With DFT (PBEsol), we obtain for t-HfO2 a volume of 10.9 Å³ per atom. In experiments on HfO2 (P21/c), the volume is 11.53 Å³/atom (diffraction).
Calculations on InGa2As3 (Imm2) with DFT-LDA yield a volume of 23.8 Å³ per atom.